{"compound": "In2NSb", "space_group": "P3m1", "method": "optB88-vdW", "V/N [Å3/atom]": 25.6}
{"compound": "VCsBr3", "space_group": "P63/mmc", "measured": "volume 31.36 Å³/atom (diffraction)", "method": "PBEsol", "V/N [Å3/atom]": 30.8}
{"compound": "GaAlLa2O6", "space_group": "R-3", "system": "pressurized to 15 GPa", "method": "PET-OMAD-S (machine-learned potential)", "V/N [Å3/atom]": 10.6}
{"compound": "In2PAs", "space_group": "Cm", "method": "r²SCAN", "V/N [Å3/atom]": 27.1}